Simulation summary

When unstrained BaTiO3 (Pm-3m) is measured, the band gap is 3.41 eV (thermal gap from high-temperature equilibrium conductivity (above 600 C), conductivity minimum vs PO2).
Q: What does LDA+U give for barium titanium oxide (BaTiO3) (space group Pm-3m, No. 221) (on the lattice of SrTiO3)?
A: The calculated energy band gap is 2.17 eV.

Q: What does DFT-PBE give for ordered Sn0.5Ge0.5Te (space group R-3m, No. 166) (+1.2% biaxial strain in the (0001) plane) (remark: doubtful: the gap is so narrow that the bands may be crossed or inverted)?
A: The calculated energy band gap is 0.05 eV.

Q: What does TPSS give for sodium lanthanum titanate (NaLaTi2O6) (space group P4/mmm, No. 123)?
A: The calculated energy band gap is 2.00 eV.

Task: estimate the DFT-PBE result for ZnAu5 (space group R32, No. 155).
Answer: calculated energy band gap 0.00 eV

Q: What does DFT-HSE06 give for ordered Zr0.5Ti0.5S2 (space group P-3m1, No. 164) (remark: doubtful: the step to a band edge, which was taken from another method's bands, may not hold here)?
A: The calculated energy band gap is 0.78 eV.

Q: What does DFT (LDA) give for ZrSiSe (space group P4/nmm) (on the lattice of ZrSiTe)?
A: The calculated energy band gap is 0.00 eV.

Measurements on Mo2S3Se (alloy, P63/mmc) find an optical gap of 1.79 eV (1 layer, photoluminescence).
Task: estimate the r2SCAN+rVV10 result for Mo2S3Se (space group Pmm2) (+3.6% biaxial strain in the (010) plane).
Answer: calculated energy band gap 0.24 eV

Q: What does BLYP give for ordered GeZr0.5Ti0.5O3 (space group Fm-3m, No. 225)?
A: The calculated energy band gap is 1.51 eV.

Q: What does HSE03 give for GaTlSTe (space group Fmmm, No. 69) (at 1 GPa)?
A: The calculated energy band gap is 0.00 eV.

Task: estimate the revPBE result for LiTi2N3 (space group Cmcm).
Answer: calculated energy band gap 0.00 eV

Q: What does DFT (LDA) give for W3TaTe8 (space group Imm2, No. 44)?
A: The calculated energy band gap is 0.00 eV.

Experiment gives AgI (P63mc) a band gap of 2.8 eV.
Q: What does DFT-PBE give for β-AgI (space group P63mc)?
A: The calculated energy band gap is 1.37 eV.

Task: estimate the rev-vdW-DF2 result for SnPbAg2S5 (space group P3m1, No. 156).
Answer: calculated energy band gap 0.00 eV

Q: What does GW (G0W0@LDA) give for ordered MgS0.5Se0.5 (space group P-4m2, No. 115) (+2% biaxial strain in the (001) plane, other dimensions held)?
A: The calculated energy band gap is 3.92 eV.

Q: What does DFT-PBE give for ordered Ga0.5Al1.5S3 (space group R3, No. 146)?
A: The calculated energy band gap is 1.86 eV.

Task: estimate the DFT (LDA) result for WVSi4 (space group C2/m, No. 12) (+3% uniaxial strain along [010]).
Answer: calculated energy band gap 0.00 eV

Task: estimate the DFT-PBEsol result for SiSn (space group F-43m).
Answer: calculated energy band gap 0.46 eV

Q: What does HSEsol give for AlTi6N7 (space group C2/m, No. 12)?
A: The calculated energy band gap is 0.00 eV.

Task: estimate the HSE06@PBE result for ordered Sn0.5Ge0.25Si0.25N (space group Pmc21, No. 26).
Answer: calculated energy band gap 1.01 eV

Measurements on ZnSe (F-43m) find a band gap of 2.8 eV (0 K).
Q: What does GW (G0W0@PBE) give for zinc-blende ZnSe (space group F-43m, No. 216)?
A: The calculated energy band gap is 2.40 eV.

When Si0.5Ge0.5 (alloy, amorphous) is measured, the optical gap is 1.45 eV (film, hydrogenated a-Si,Ge:H, about 50 at.% Ge, glow discharge, Tauc plot).
Task: estimate the DFT-HSE06 result for SiGe (space group Pmna) (-2% biaxial strain in the (001) plane).
Answer: calculated energy band gap 0.79 eV

Experiment gives Al2GaN3 (alloy, P63mc) a band gap of 4.87 eV (film, optical transmittance and reflectance).
Q: What does HSE06@PBE give for Al2GaN3 (space group Cm, No. 8) (Cm order with 39% unlike pairs)?
A: The calculated energy band gap is 4.40 eV.

As measured, WTe2 (6-layer polytype, Pmn21) has a band gap of 0.03 eV (film, doped, 2 layers, 10 K, ARPES).
Q: What does HSE06@PBE give for 2H-tungsten telluride (+0.75% uniaxial strain along [1-100])?
A: The calculated energy band gap is 1.16 eV.

Q: What does DFT-PBEsol give for InScYN3 (space group Imm2, No. 44)?
A: The calculated energy band gap is 1.12 eV.

As measured, unstrained SiC (β (cubic, 3C), F-43m) has a band gap of 2.3 eV.
Q: What does HSE06@PBE give for 3C-SiC (space group F-43m) (-0.5% biaxial strain in the (001) plane)?
A: The calculated energy band gap is 2.23 eV.

Q: What does r2SCAN+SOC give for a sheet of MoReS4?
A: The calculated energy band gap is 0.00 eV.

As measured, unstrained Ni2BaP2 (122 type, I4/mmm) has a band gap of 0 eV (a metal, no gap).
Task: estimate the DFT-r2SCAN result for Ni2BaP2 (space group I4/mmm, No. 139) (+1% biaxial strain in the (001) plane).
Answer: calculated energy band gap 0.00 eV

Q: What does DFT-PBEsol give for CrTi2N3 (space group Immm, No. 71) (+0.8% biaxial strain in the (001) plane)?
A: The calculated energy band gap is 0.00 eV.

Task: estimate the PBE+D3(BJ)+SOC result for AlGa2P3 (space group P3m1, No. 156).
Answer: calculated energy band gap 1.63 eV

Task: estimate the HSE06@PBE result for ordered TlGaSe0.5Te1.5 (space group Cmcm, No. 63).
Answer: calculated energy band gap 0.97 eV

Task: estimate the HSE06@PBE result for SnCdO2 (space group Pm).
Answer: calculated energy band gap 0.77 eV

Measurements on unstrained CaS (NaCl structure, Fm-3m) find a band gap of 4.43 eV (2 K, indirect, X-Gamma).
Task: estimate the RPBE result for calcium sulphide (CaS) (space group Fm-3m, No. 225) (on the lattice of CaSe).
Answer: calculated energy band gap 3.01 eV